{"compound": "rhombohedral ordered Cd0.5Hg0.5Te", "space_group": "R3m, No. 160", "system": "uniaxial strain ε = +1.5% along [0001]", "method": "DFT (PBEsol)", "mean transverse strain [%]": -0.425}
{"compound": "orthorhombic ordered W0.75Mo0.25Te2", "space_group": "Pmm2, No. 25", "method": "mBJ", "computed band gap [eV]": 0.78}
{"compound": "hexagonal B3Ru2", "space_group": "P6_3/mmc, No. 194", "system": "biaxial ε∥ = -1%, (10-10) plane", "method": "PET-MAD-S 1.6 (machine-learned potential)", "energy relative to the unstrained cell [meV/atom]": 4.198, "mean in-plane stress, positive in tension [GPa]": -7.173}
{"compound": "Nb4Cr4CN3", "space_group": "Amm2", "method": "SevenNet-0 (machine-learned potential)", "remark": "without LO-TO splitting", "highest zone-center phonon frequency [cm-1]": 597}
{"compound": "tetragonal MoO7Sr3Ti", "space_group": "I4mm, No. 107", "method": "PET-OMat-S (machine-learned potential)", "remark": "without LO-TO splitting", "highest zone-center phonon frequency [cm-1]": 624}
{"compound": "tetragonal GdLiO8S2", "space_group": "P-4n2, No. 118", "method": "PBE+U", "largest spin moment on one atom [μB]": 6.840}
{"compound": "NbP", "space_group": "I41md", "system": "+1.6% biaxial strain in the (001) plane", "method": "DFT (PBEsol)", "lattice constant a [Å]": 3.372, "lattice constant c [Å]": 11.13, "density [g/cm³]": 6.504, "mean distance to the nearest neighbour [Å]": 2.527, "shortest distance from P to its first shell of neighbours [Å]": 2.527, "longest distance from P to its first shell of neighbours [Å]": 2.548, "measured": "unstrained NbP (β, I41md): a = 3.34, c = 11.408 Å, density = 6.48 g/cm³"}
{"compound": "tetragonal ordered Zr0.5Ti0.5N", "space_group": "P4/mmm, No. 123", "system": "uniaxial strain ε = +3% along [001]", "method": "DFT (r2SCAN)", "density of states within about 0.2 eV of the Fermi level [states/eV per atom]": 0.435, "mean Fermi velocity [10⁵ m/s]": 7.063, "energy relative to the unstrained cell [meV/atom]": 14.05, "uniaxial stress, positive in tension [GPa]": 13.26}
{"compound": "tetragonal ordered LiBa0.5Sr0.5H3", "space_group": "P4/mmm, No. 123", "method": "DFT (PBEsol)", "remark": "doubtful", "hole mass (harmonic mean over directions) [m_e]": 0.290}
{"compound": "Si6C5Ge", "space_group": "Cm", "system": "+2.4% biaxial strain in the (001) plane", "method": "DFT (PBE)", "remark": "doubtful", "energy relative to the unstrained cell [meV/atom]": 15.68}
{"compound": "trigonal C2SiV", "space_group": "P3m1, No. 156", "method": "PET-OMat-S (machine-learned potential)", "lowest optical phonon at the zone centre (negative if imaginary) [cm⁻¹]": 92.26}
{"compound": "alpha-Ti", "method": "DFT (r2SCAN)", "remark": "without LO-TO splitting", "highest zone-center phonon frequency [cm-1]": 171}
{"compound": "monoclinic ordered In0.25Ga0.75As", "space_group": "Cm, No. 8", "system": "biaxial ε∥ = +0.8%, (100) plane", "method": "rSCAN", "volume [Å³/atom]": 24.5}
{"compound": "monoclinic Co4Ge4SrZr", "space_group": "C2/m, No. 12", "system": "+2.25% biaxial (010) strain at constant perpendicular cell length", "method": "DFT (PBEsol)", "remark": "doubtful", "energy relative to the unstrained cell [meV/atom]": 13.73}
{"compound": "orthorhombic PtSn4", "space_group": "Ccce, No. 68", "system": "biaxial ε∥ = +0.5%, (001) plane", "method": "rev-vdW-DF2", "computed band gap [eV]": 0.00, "measured": "unstrained PtSn4 (orthorhombic PtSn4 type, Ccce): band gap = 0 eV (metallic, no gap)"}
{"compound": "InSbO2", "space_group": "R-3m", "method": "PET-OMAD-S (machine-learned potential)", "volume [Å³/atom]": 16.6}
{"compound": "rhombohedral GeHfO4", "space_group": "R-3m, No. 166", "system": "fixed HfZrO4 cell", "method": "DFT (PBEsol)", "hole mass (harmonic mean over directions) [m_e]": 0.996}
{"compound": "4H-CSi", "system": "relaxed from P63mc", "method": "DFT (r2SCAN)", "formation energy [eV/atom]": -0.36, "measured": "formation enthalpy = -66.6 kJ/mol (4H)"}
{"compound": "orthorhombic N3TaVW", "space_group": "Amm2, No. 38", "system": "P = 3 GPa", "method": "optB86b-vdW", "density of states within about 0.2 eV of the Fermi level [states/eV per atom]": 0.413}
{"compound": "monoclinic GeHfP4Sn2", "space_group": "Cm, No. 8", "method": "MACE-MPA-0 (machine-learned potential)", "formation energy [eV/atom]": -0.06}
{"compound": "tetragonal ordered CuCl0.75Br0.25", "space_group": "P4/mmm, No. 123", "method": "DFT (PBEsol)", "volume [Å³/atom]": 15.9}
{"compound": "orthorhombic Ag2FTe2Y", "space_group": "Cmmm, No. 65", "method": "BLYP", "density of states within about 0.2 eV of the Fermi level [states/eV per atom]": 0.205}
{"compound": "AlB2-type B2Ta", "space_group": "P6/mmm, No. 191", "system": "P = 2 GPa", "method": "DFT (PBE)", "lattice constant a [Å]": 3.090, "lattice constant c [Å]": 3.319, "density [g/cm³]": 12.26, "mean distance to the nearest neighbour [Å]": 2.001, "shortest distance from Ta to its first shell of neighbours [Å]": 2.436, "longest distance from Ta to its first shell of neighbours [Å]": 2.436, "measured": "B2Ta (AlB2 type, P6/mmm) at ambient pressure: density = 12.6 g/cm³ (X-ray); B2Ta (C32, P6/mmm) at ambient pressure: a = 3.09, c = 3.28 Å"}
{"compound": "rhombohedral B2CaO6Pt", "space_group": "R-3, No. 148", "system": "biaxial ε∥ = +1.5%, (10-10) plane", "method": "DFT (PBE)", "remark": "doubtful", "mean electron effective mass [m_e]": 2.79}
{"compound": "monoclinic F2FeO2Sb", "space_group": "C2/c, No. 15", "system": "+2% biaxial (100) strain at constant perpendicular cell length", "method": "DFT (r2SCAN)", "net magnetic moment [μB/atom]": 0.00}
{"compound": "VGeSi", "space_group": "Fdd2", "method": "DFT (r2SCAN)", "density of states within about 0.2 eV of the Fermi level [states/eV per atom]": 0.541}
{"compound": "trigonal Co6Ni5Ru3", "space_group": "P3m1, No. 156", "method": "DFT (PBEsol)", "density of states within about 0.4 eV of the Fermi level [states/eV per atom]": 1.287, "spin polarisation near the Fermi level [%]": -27.21, "largest spin moment on one atom [μB]": 1.683}
{"compound": "trigonal C3HfMoTa", "space_group": "P3m1, No. 156", "system": "shear strain of +4.5% between the [1-100] and [11-20] directions", "method": "DFT (PBEsol)", "density of states within about 0.2 eV of the Fermi level [states/eV per atom]": 0.390, "energy relative to the unstrained cell [meV/atom]": 14.24, "shear stress [GPa]": 9.174}
{"compound": "YTe", "space_group": "P63/mmc", "method": "PET-OMAD-S (machine-learned potential)", "volume [Å³/atom]": 28.2, "measured": "YTe (Fm-3m): volume = 28.57 Å³/atom (diffraction)"}
{"compound": "PtO2", "system": "sheet, +1.6% biaxial strain in its plane", "method": "HSE06@PBE", "computed band gap [eV]": 3.08}
{"compound": "KInSe2", "space_group": "I-42d", "system": "+2% biaxial strain in the (001) plane, other dimensions held", "method": "DFT (PBE)", "mean distance to the nearest neighbour [Å]": 2.830, "shortest distance from K to its first shell of neighbours [Å]": 3.393, "longest distance from K to its first shell of neighbours [Å]": 3.393}
{"compound": "hexagonal CMo", "space_group": "P6_3/mmc, No. 194", "method": "optB88-vdW", "density of states within about 0.2 eV of the Fermi level [states/eV per atom]": 0.369, "mean Fermi velocity [10⁵ m/s]": 4.222}